{"compound": "inverse spinel MgIn2S4", "space_group": "Imma", "method": "r2SCAN meta-GGA", "lattice constant a [Å]": 7.656, "lattice constant b [Å]": 7.574, "lattice constant c [Å]": 10.720}
{"compound": "Mn3Al2Si3O12", "space_group": "Ia-3d", "method": "r²SCANh", "lattice constant a [Å]": 11.583, "measured": "a = 11.621 Å (garnet, 298 K, X-ray diffraction)"}
{"compound": "NiO", "space_group": "Fm-3m", "method": "DFT (PBE)", "volume [Å³/atom]": 9.2, "measured": "volume 9.11 Å³/atom (diffraction)"}
{"compound": "CaPtO3", "space_group": "Cmcm", "method": "r²SCANh", "lattice constant a [Å]": 3.124, "lattice constant b [Å]": 9.893, "lattice constant c [Å]": 7.322, "measured": "a = 3.126, b = 9.92, c = 7.351 Å (on the paper's own axes)"}
{"compound": "ZrGeO4", "space_group": "I41/a", "method": "rev-vdW-DF2", "bulk modulus [GPa]": 214, "measured": "bulk modulus 238 GPa (high-pressure angle-dispersive powder X-ray diffraction)"}
{"compound": "KEuGeS4", "space_group": "P21", "method": "BLYP", "volume [Å³/atom]": 29.6, "measured": "volume 25.33 Å³/atom (167 K, diffraction)"}
{"compound": "EuBiW2O9", "space_group": "Pnma", "method": "r²SCAN+D4", "net magnetic moment [μB/atom]": 0.46}
{"compound": "bytízite (Cu3SbSe3)", "system": "on the r2SCAN structure", "method": "LC-ωPBE", "calculated band gap [eV]": 5.51, "measured": "band gap 0.95 eV (powder, 295 K, optical absorption edge)"}
{"compound": "rock-salt YSb", "method": "r²SCAN0", "lattice constant a [Å]": 6.201, "measured": "a = 6.165 Å (single crystal, 293 K, single-crystal X-ray diffraction)"}
{"compound": "cubic CoO", "space_group": "Fm-3m", "method": "PBE+D3", "remark": "D3 may have made this false", "spin moment of Co [μB]": 2.38, "measured": "ordered moment 3.8 μB (rock salt, for Co)"}
{"compound": "CdCr2S4 thiospinel", "method": "rev-vdW-DF2", "formation energy [eV/atom]": -0.75}
{"compound": "tetragonal Mn2Sb", "space_group": "P4/nmm", "method": "AM05", "formation energy [eV/atom]": 0.05, "measured": "formation enthalpy -27.6 kJ/mol (powder, 298 K, high-temperature direct synthesis calorimetry)"}